DFT results

- TiSi3O8 (P2/m, monoclinic), +1.5% (001) biaxial strain, out-of-plane dimension fixed: LDA calculated smallest direct gap 1.078 eV
- CoAg2Cu3 (P3m1, trigonal): MACE-MPA-0 (machine-learned potential) shear modulus (Hill average) 38.57 GPa, Young's modulus (Hill average) 104.0 GPa, elastic constant C11 183.2 GPa, elastic constant C12 110.0 GPa, elastic constant C13 64.92 GPa, elastic constant C33 183.4 GPa
- Pb3Te2Br2 (C2/m, monoclinic), biaxially strained by +1.5% in the (001) plane: r²SCAN median energy of the optical transitions 3.334 eV, energy relative to the unstrained cell 2.542 meV/atom, mean in-plane stress, positive in tension 0.725 GPa
- RbAuSe (Cmcm), -1% biaxial strain in the (001) plane: GGA-PBEsol calculated smallest direct gap 1.955 eV
- InGa3AsSb3 (Amm2): MACE-MPA-0 (machine-learned potential) lowest optical phonon at the zone centre (negative if imaginary) 41.34 cm⁻¹
- A-type gadolinium sesquioxide, biaxially strained by +1.6% in the (11-20) plane: PBEsol+SOC magnetic moment 2.78 μB/atom
- barium orthovanadate (Ba3V2O8) (R-3m, rhombohedral): GGA-PBEsol volume 15.5 Å³/atom [experiment: volume 15.70 Å³/atom (diffraction)]
- Hf3FeRh2 (P4/mmm, tetragonal), biaxially strained by -1.2% in the (001) plane: MACE-MPA-0 (machine-learned potential) energy relative to the unstrained cell 2.100 meV/atom, mean in-plane stress, positive in tension -1.691 GPa